First-principles data

Formula & Space group & System & Theory & V/N [Å³/atom] & measured \\
\hline
orthorhombic barium disilicide & - & uniaxial strain ε = -1% along [010] & CHGNet 0.3.0 (machine-learned potential) & 29.5 & unstrained BaSi2 (Pnma): volume = 29.03 Å³/atom (diffraction) \\
rhombohedral Al₄PAs₂Sb & No. 160 & under 3 GPa pressure & PBEsol & 22.8 & - \\
tetragonal Sn₂C & No. 119 & - & MS-B86bl & 22.0 & - \\
Zr3S5Se & R3 & - & BEEF-vdW & 25.3 & - \\
rhombohedral Mg₃SnTe₄ & No. 166 & - & MACE-MPA-0 (machine-learned potential) & 28.3 & - \\
tetragonal GaB₄P₄Sb & No. 82 & - & rSCAN & 14.3 & - \\
rhombohedral Y₂PTe & No. 166 & - & PBEsol & 24.9 & - \\
monoclinic BaSr₂NiO₄ & No. 15 & under 2.5 GPa pressure & rigid-ion Morse (force field) & 16.4 & - \\
tetragonal CuIn₅S₄Se₄ & No. 111 & - & PBEsol & 25.7 & - \\
rhombohedral PdCu₃ & No. 166 & - & HSE06 & 12.8 & PdCu3 (P4/mmm): volume = 12.50 Å³/atom (diffraction) \\
L12 YTl₃ & - & - & vdW-DF3-opt2 & 26.3 & volume = 25.63 Å³/atom (diffraction) \\
Pb4As2ClBr & P2/m & - & r2SCAN+rVV10+SOC & 29.4 & - \\
monoclinic Ca₃CoC₄ & No. 12 & - & LDA & 14.4 & - \\
monoclinic TaW & No. 11 & - & MACE-MPA-0 (machine-learned potential) & 17.1 & - \\
tetragonal ScLaYAg & No. 99 & - & PET-OMat-S (machine-learned potential) & 27.3 & - \\
tetragonal platinum(II) sulfide (PtS) & No. 84 & uniaxial strain ε = -1.5% along [110] & PET-MAD-S 1.6 (machine-learned potential) & 17.1 & unstrained PtS (P42/mmc): volume = 18.36 Å³/atom (diffraction) \\